Computed values

Measurements on SrTiO3 (Pm-3m) find a band gap of 3.25 eV (perovskite, ellipsometry). SCAN predicts that cubic strontium titanate has a calculated Eg of 2.2 eV. SOGGA predicts that orthorhombic Cu3Au5In (space group Imm2, #44) has a calculated Eg of 0.0 eV. HSE06 predicts that the (11-20) surface of trigonal CrV2MoN4 (space group P3m1, #156) (film thickness 4.1 Å) has a calculated Eg of 0.0 eV. In experiments on ZnTa2O6 (Pbcn), the band gap is 4.36 eV. HISS predicts that ZnTa2O6 (space group Imm2) has a calculated Eg of 5.3 eV. LDA predicts that a slab cut parallel to the (10-10) plane of TiCr2 (approx. thickness 8 Å, Mn instead of the outermost Cr) has a calculated Eg of 0.0 eV. HSE06+D3(BJ) gives rhombohedral Ag2TeCl6 (space group R-3, #148) a calculated Eg of 3.4 eV. r²SCAN gives the (11-20) surface of rhombohedral Ba2PdAu6Si (space group R-3m, #166) (film thickness 9.9 Å) a calculated Eg of 0.0 eV. HSE06+D3 predicts that a 2D slab of tetragonal vanadyl phosphate (space group P4/nmm, #129) (2-layer) has a calculated Eg of 3.2 eV. HSE06 predicts that monoclinic Ag4Au4Al (space group Cm, #8) has a calculated Eg of 0.0 eV. PBEsol gives triclinic LiCdInTe2Se (space group P1, #1) a calculated Eg of 1.1 eV. PBEsol gives rhombohedral In2MnMoO6 (space group R3, #146) a calculated Eg of 0.0 eV. HSE06 gives trigonal Pb3P2Se6 (space group P-3, #147) a calculated Eg of 1.3 eV. AM05 gives the (100) surface of monoclinic LiAuS2 (space group C2/m, #12) (film thickness 13.4 Å) a calculated Eg of 0.2 eV. PBEsol predicts that monoclinic K3LaF6 (space group C2/m, #12) has a calculated Eg of 6.0 eV. LDA gives tetragonal InSn2Sb (space group I-42d, #122) a calculated Eg of 0.0 eV. r2SCAN+rVV10 predicts that Sb16TeSe5 (space group P2/m) has a calculated Eg of 0.0 eV. HSE06 gives the (11-20) surface of Sr2AuN (space group R-3m) (7.6 Å film) a calculated Eg of 0.9 eV. r²SCAN gives tetragonal Fe5CoRh2 (space group I4/mmm, #139) a calculated Eg of 0.0 eV. OFR2 gives triclinic Sb6SeS5 (space group P1, #1) a calculated Eg of 0.0 eV. HSE12s gives trigonal Nb3SBr7 (space group P3m1, #156) a calculated Eg of 1.6 eV. PBEsol gives the (110) surface of Rb2PdCl3I (space group Amm2) (6.2 Å film) a calculated Eg of 1.4 eV. r²SCAN predicts that the (100) surface of orthorhombic TaW2B4 (space group Immm, #71) (film thickness 7.7 Å) has a calculated Eg of 0.0 eV. Experiment gives GeS (Pnma) a band gap of 1.6 eV (nanostructure, 60 layers, absorption edge). HISS gives a 2D slab of hexagonal germanium monosulfide (space group P63mc, #186) (number of layers: 1) a calculated Eg of 3.6 eV. HSE06 gives a (11-20) film of YScAu2Ga2 (about 9 Å thick, with Ag for the outermost Au) a calculated Eg of 0.0 eV. HSE06 predicts that the (11-20) surface of rhombohedral Ru2Ir2CuAl3 (space group R-3m, #166) (film thickness 10.5 Å) has a calculated Eg of 0.0 eV. PBEsol predicts that the (100) surface of Rb2HOBr (space group P21/m) (13.1 Å film) has a calculated Eg of 3.1 eV. HSE06 gives the (10-10) surface of trigonal NbMoCo4 (space group P-3m1, #164) (film thickness 4.0 Å) a calculated Eg of 0.0 eV. AM05 predicts that monoclinic Zr4Ta2SiC4 (space group C2/m, #12) has a calculated Eg of 0.0 eV. r²SCAN predicts that the (11-20) surface of rhombohedral SnGe4S2Se3 (space group R3m, #160) (film thickness 3.9 Å) has a calculated Eg of 1.3 eV. PBEsol+DMFT gives a slab cut parallel to the (101) plane of Ta3WMn2 (approximately 12 Å thick, {310} in cubic notation, with chromium replacing the outermost manganese) a calculated Eg of 0.0 eV. PBEsol+DMFT gives orthorhombic MnBiS2Cl (space group Pnma, #62) (remark: not the ground state) a calculated Eg of 2.1 eV. HSE12 predicts that the (010) surface of laurionite-type BaHOCl (film thickness 9.5 Å) has a calculated Eg of 6.1 eV.